First-principles data

SCAN predicts that A15 GaNb3 has a V/N of 17.0 Å^3/atom. In experiments on it, the volume is 17.21 Å³/atom (diffraction).
DFT (PBEsol) predicts that Al2PSb (space group P-4m2) (+1.5% uniaxial strain along [001]) has a mean strain normal to the load axis of -0.486 %.
rSCAN predicts that rock-salt NaBr has a calculated Eg^dir of 4.918 eV. Experiment gives it a band gap of 7.7 eV (single crystal).
RPBE predicts that LiHf2 (space group I4/mmm, #139) has a DOS within ~0.2 eV of EF of 0.573 states/eV per atom and a mean Fermi speed of 3.847 10⁵ m/s.
DFT (PBEsol) gives Li3Sb (space group Fm-3m) (remark: without LO-TO splitting) a top zone-centre optical mode of 344 1/cm.
DFT (PBEsol) predicts that famatinite Cu3SbS4 (at 8 GPa) (remark: doubtful) has a bulk resistivity at room temperature of 108.0 μΩ-cm.
DFT (PBEsol) predicts that ZrSiC2 (space group P3m1) (-1.5% biaxial strain in the (0001) plane) has a transverse wave speed cT in a polycrystalline solid of 3.186 km s⁻¹ and a Debye temperature derived from elastic moduli of 455.7 K.
DFT (r2SCAN) gives B2NAs (space group P-4m2, #115) (+3% axial strain along [110] at fixed cross-section) a strain energy per atom of 10.22 meV atom⁻¹ and a tension-positive uniaxial stress of 11.58 GPa.